Calculated properties

FeO (space group I-4m2) (at 4.5 GPa) was studied in DFT-LDA (remark: doubtful), where its cell volume per atom equals 9.8 Å³ per atom. Measurements on FeO (R-3m) at ambient pressure find a volume of 10.07 Å³/atom (8 K, diffraction).
Within DFT (PBE), hcp Zn is found to have a ρ_0λ along c of 8.650 10⁻¹⁶ Ω m².